DFT results

SCAN run on YAgZnP2 (P3m1), on the lattice of LaAgZnP2 finished: computed smallest direct gap = 0.929 eV
PBE0@PBE run on SiGe3C4 (P-43m), -1% uniaxial strain along [001] finished: computed smallest direct gap = 2.999 eV
PBE0 run on LiAlCl4 (No. 115) finished: computed smallest direct gap = 3.723 eV
HSE06@PBE run on Mg2HfSiO6 (No. 146), +1.2% [0001] uniaxial strain finished: computed smallest direct gap = 6.677 eV
HSE06@PBE run on ZrSiO4 (No. 216) finished: computed smallest direct gap = 6.463 eV
HSE06@PBE run on Pb2SSe (No. 166) finished: computed smallest direct gap = 0.598 eV; vs measured: PbS0.5Se0.5 (alloy, Fm-3m): band gap = 0.33 eV (300 K)
GGA-PBEsol run on AuScTi2O6 (Pmm2), on the lattice of AuScZr2O6 finished: computed smallest direct gap = 1.766 eV
revPBE run on La2PbSnO6 (No. 148) finished: computed smallest direct gap = 3.076 eV
GGA-PBEsol run on SrMgNi4O8 (No. 119), ↑↓↑↓ spin stacking of (110) planes finished: computed smallest direct gap = 0.178 eV
r2SCAN+D3(BJ) run on CdAlS2Cl (P2/m) finished: computed smallest direct gap = 2.150 eV
WC run on GaP (No. 166), (0001) biaxial strain, ε = +0.75% finished: computed smallest direct gap = 1.045 eV; vs measured: unstrained GaP (zincblende, F-43m): smallest direct gap = 2.8 eV (0 K)
PBEsol0 run on diamond (C), (001) biaxial strain, ε = +3.6% finished: computed smallest direct gap = 6.743 eV; vs measured: unstrained C (diamond, Fd-3m): smallest direct gap = 7.3 eV (Γ25'v to Γ15c)
GGA-PBEsol run on TiSi2O6 (No. 21) finished: computed smallest direct gap = 4.268 eV
HSE06@PBE run on cinnabar (HgS), (10-10) biaxial strain, ε = -1.5% finished: computed smallest direct gap = 1.921 eV; vs measured: unstrained HgS (red HgS, P3121): band gap = 2.1 eV
PBE0+D4 run on LiGaO2 (No. 194) finished: computed smallest direct gap = 5.417 eV; vs measured: LiGaO2 (Pna21): band gap = 5.6 eV (powder, optical band gap)
GW (G0W0@PBE) run on cubic SrF2 (No. 225), (110) biaxial strain, ε = +0.8% finished: computed smallest direct gap = 10.24 eV